{"formula": "ZrFeGa5", "sg": "#123", "xc": "GGA-PBEsol", "formation enthalpy [eV atom⁻¹]": -0.44}
{"formula": "Co3Cd2", "sg": "P4/mmm", "xc": "SevenNet-0 (machine-learned potential)", "remark": "doubtful: it relaxed to a cell whose proportions differ from the given one's by over 8%", "C44 [GPa]": 57.19, "Poisson's ratio (Voigt–Reuss–Hill average)": 0.327, "longitudinal sound speed in the polycrystalline material [km/s]": 4.378, "S-wave velocity of the polycrystalline material [km/s]": 2.221, "Debye temperature from elastic wave velocities [K]": 302.6}
{"formula": "SiC2N4", "sg": "#224", "xc": "evGW@r2SCAN", "median of the energy distribution of optical transitions [eV]": 10.46}
{"formula": "La2SnBr2", "sg": "#166", "xc": "HSE06+D3", "length of lattice vector a [angstrom]": 4.547, "lattice parameter c [angstrom]": 30.38, "ρ_calc [g/cm^3]": 5.095, "average nearest-neighbor distance [angstrom]": 3.128, "minimum first-shell coordination distance d_min of La [angstrom]": 3.111, "maximum distance from La to its first-shell neighbors [angstrom]": 3.196}
{"formula": "RuSn8", "sg": "P-62m", "xc": "PET-OMat-S (machine-learned potential)", "formation enthalpy [eV atom⁻¹]": -0.03}
{"formula": "Y3Cu2In3", "sg": "#189", "xc": "HSE", "formation enthalpy [eV atom⁻¹]": -0.49}
{"formula": "LaFeO3", "sg": "R-3c", "case": "spins 90° spiral", "xc": "PBEsol+U", "calculated E_gap [eV]": 1.23}
{"formula": "AuNi2Sn3", "sg": "#194", "xc": "HSE", "calculated E_gap [eV]": 0.00}
{"formula": "C10H6Br6N2O2", "sg": "P-1", "xc": "evGW0@PBEsol", "calculated direct band gap [eV]": 4.109}
{"formula": "C8H24Cl2AuN4O8", "sg": "P-1", "xc": "rVV10", "density of states within about 0.4 eV of the Fermi energy [states/eV per atom]": 0.060}
{"formula": "Ta6FeAlGa", "sg": "#174", "case": "+1% uniaxial deformation along [0001], cell otherwise fixed", "xc": "r²SCAN", "average nearest-neighbor distance [angstrom]": 2.621, "minimum first-shell coordination distance d_min of Fe [angstrom]": 2.464, "maximum distance from Fe to its first-shell neighbors [angstrom]": 2.464}
{"formula": "Ti2MoS2Se4", "sg": "P3m1", "xc": "rev-vdW-DF2", "volume [Å³/atom]": 21.0}
{"formula": "Sr3IrC3P2N", "sg": "#6", "xc": "LAK", "calculated E_gap [eV]": 0.32}
{"formula": "TaN", "sg": "#186", "xc": "GGA-PBEsol", "volume [Å³/atom]": 12.8, "measured": "TaN (P6/mmm): volume 11.28 Å³/atom (diffraction)"}
{"formula": "C4H20B4Cl2N2O6", "sg": "#2", "case": "+2.4% uniaxial deformation along [010], cell otherwise fixed", "xc": "r2SCAN+D3(BJ)", "calculated direct band gap [eV]": 4.382}
{"formula": "HgTe", "sg": "#136", "xc": "r²SCAN", "ρ_calc [g/cm^3]": 7.248, "average nearest-neighbor distance [angstrom]": 2.812, "length of lattice vector a [angstrom]": 8.038, "lattice parameter c [angstrom]": 4.655, "Hg-site bond length averaged over the 4 nearest neighbours [angstrom]": 2.858, "measured": "HgTe (zincblende, F-43m): density 8.12 g/cm³ (300 K)"}
{"formula": "BaTi2AlO6", "sg": "Cm", "case": "-1% uniaxial strain along [001]", "xc": "r²SCAN", "length of lattice vector a [angstrom]": 9.142, "b-axis length [angstrom]": 5.632, "lattice parameter c [angstrom]": 5.258, "ρ_calc [g/cm^3]": 5.322, "average nearest-neighbor distance [angstrom]": 1.971, "minimum first-shell coordination distance d_min of Ba [angstrom]": 2.427}
{"formula": "Ru3Pt2Ag", "sg": "Cm", "case": "-0.5% biaxial strain in the (001) plane", "xc": "PET-OMAD-S (machine-learned potential)", "volume [Å³/atom]": 14.3}
{"formula": "Ga6TeSe2S3", "sg": "#156", "case": "uniaxial strain ∥ [1-100]: +1.5%", "xc": "r2SCAN+D3(BJ)", "energy relative to the unstrained structure [meV atom⁻¹]": 1.527, "stress along the uniaxial loading direction (positive for tension) [GPa]": 1.481}
{"formula": "alpha-N", "sg": "#205", "case": "[001], [110] shear strain component = +1.5%", "xc": "rev-vdW-DF2", "average nearest-neighbor distance [angstrom]": 1.111, "minimum first-shell coordination distance d_min of N [angstrom]": 1.111, "maximum distance from N to its first-shell neighbors [angstrom]": 1.111}
{"formula": "ScCu2Zn", "sg": "#225", "xc": "DFT-LDA", "formation enthalpy [eV atom⁻¹]": -0.28}
{"formula": "SiH4", "sg": "#15", "xc": "rev-vdW-DF2", "remark": "doubtful: two programs disagree under rev-vdW-DF2", "volume [Å³/atom]": 12.5}
{"formula": "Rb2K2AgAuP2", "sg": "#6", "case": "(010) plane strained biaxially by +0.75%", "xc": "M06", "calculated E_gap [eV]": 2.40}
{"formula": "BaCaTi2O6", "sg": "#25", "xc": "HSE", "calculated E_gap [eV]": 3.77}